DFT results

Task: estimate the LDA result for BaMnSn (space group P4/nmm).
Answer: maximum local spin moment 3.784 μ_B

Q: What does LAK give for H4SnP2F2 (space group C2/m, #12) (-3% biaxial strain in the (001) plane)?
A: The computed Eg^dir is 2.401 eV.

Task: estimate the HSEsol result for CuPtAl2 (space group Cmmm).
Answer: density of states within about 0.2 eV of the Fermi energy 0.191 states/eV per atom

Task: estimate the PBEsol result for HfSb2 (space group I4/mcm, #140).
Answer: elastic constant C33 143.5 GPa, elastic constant C44 53.42 GPa, intraband plasma frequency ωp (isotropic average) 1.669 eV, ħω_p,ab 1.621 eV, direction-averaged resistivity scaling figure of merit (ρ0λ) 69.94 10⁻¹⁶ Ω m² and ρ0λ within the basal plane 73.83 10⁻¹⁶ Ω m²

Q: What does HSE06 give for HfFe5 (space group Cmmm, #65)?
A: The volume is 14.2 Å³ per atom.

Task: estimate the optB86b-vdW result for ordered Hf0.25Zr0.75O2 (space group P2/m, #10) (remark: doubtful).
Answer: average electron effective mass 0.85 m_0

Task: estimate the PBEsol result for CuGeP2 (space group I-42d, #122) (+2% biaxial strain in the (001) plane, other dimensions held).
Answer: density of states within about 0.2 eV of the Fermi energy 0.503 states/eV per atom, elastic strain energy 8.736 meV/atom and average in-plane stress (σxx + σyy)/2 (tensile > 0) 3.642 GPa

Task: estimate the r2SCAN result for Pd2CuAl3 (space group P4/mmm).
Answer: ρ(300 K) 8.6 μΩ cm

Q: What does r2SCAN+D3(BJ) give for TiSnS4 (space group P-3m1, #164) (+0.75% biaxial strain in the (0001) plane)?
A: The computed Eg^dir is 0.816 eV.

Task: estimate the GW (G0W0@r2SCAN) result for In2Hf2O7 (space group C2/m, #12).
Answer: computed band gap Eg 4.37 eV

Q: What does r2SCAN give for Ta2CoRu5 (space group I4/mmm, #139)?
A: The density of states within about 0.4 eV of the Fermi energy is 1.059 states/eV per atom, the largest normal-mode wavenumber at the simulation cell's Brillouin-zone center is 251.3 cm⁻¹ and the formation energy referenced to the Pm-3m phases of TaCo3 and TaRu3 is 20.77 meV/atom.

Task: estimate the PBEsol result for ordered Ga0.2Al0.8P (space group I-4m2, #119).
Answer: hole conductivity effective mass (directional harmonic mean) 0.318 m_0, modulus of rigidity (Hill average) 47.01 GPa, E_VRH 119.4 GPa, elastic constant C11 158.7 GPa and elastic constant C12 36.13 GPa

Task: estimate the PBEsol result for NbSbP2O10 (space group P4mm, #99) (+0.8% biaxial strain in the (001) plane).
Answer: elastic strain energy 1.737 meV/atom and average in-plane stress (σxx + σyy)/2 (tensile > 0) 2.940 GPa

Task: estimate the HISS+SOC result for CsZnTlF4 (space group I4mm, #107) (+1% uniaxial strain along [001]).
Answer: computed band gap Eg 5.77 eV

Task: estimate the PET-OMat-S (machine-learned potential) result for ordered HgS0.5Se0.5 (space group Pmn21, #31).
Answer: enthalpy of formation -0.15 eV/atom

Task: estimate the r2SCAN result for ordered IrSbSe0.75S0.25 (space group R3, #146).
Answer: volume 19.8 Å³ per atom

Q: What does SevenNet-l3i5 (machine-learned potential) give for ordered Hf0.25Zr0.75Ta0.5Nb0.5Ge (space group C2, #5)?
A: The enthalpy of formation is -0.64 eV/atom.

Task: estimate the HSE06 result for LiTaPtHg (space group F-43m).
Answer: computed Eg^dir 1.620 eV

Task: estimate the vdW-DF2 result for AuAlSe2 (space group P42/m, #84).
Answer: enthalpy of formation -0.65 eV/atom

Task: estimate the DD-r2SCANH result for h-BN (space group P63/mmc) (+1.5% shear strain between [1-100] and [0001]).
Answer: computed Eg^dir 7.256 eV
When BN (hexagonal (layered), P63/mmc) is measured, the smallest direct gap is 6.42 eV (film, 300 K, photocurrent excitation spectroscopy).

Q: What does PBEsol give for La2InCuSi2 (space group P-6m2, #187) (remark: without LO-TO splitting)?
A: The highest Γ-point phonon frequency is 376 cm⁻¹.

Task: estimate the BLYP result for NbMoN (space group P4/nmm, #129) (+1% biaxial strain in the (001) plane).
Answer: volume 13.3 Å³ per atom

Task: estimate the r2SCAN result for CsLi2Bi (space group Pmmn, #59) (remark: doubtful).
Answer: hole conductivity effective mass (directional harmonic mean) 0.288 m_0

Task: estimate the PBEsol result for WCrSi2C4 (space group P3m1, #156).
Answer: elastic constant C13 130.8 GPa, elastic constant C33 477.7 GPa, elastic constant C44 56.00 GPa, maximum local spin moment 0.838 μ_B, VRH Poisson's ratio 0.306 and polycrystalline longitudinal sound velocity 7.325 km/s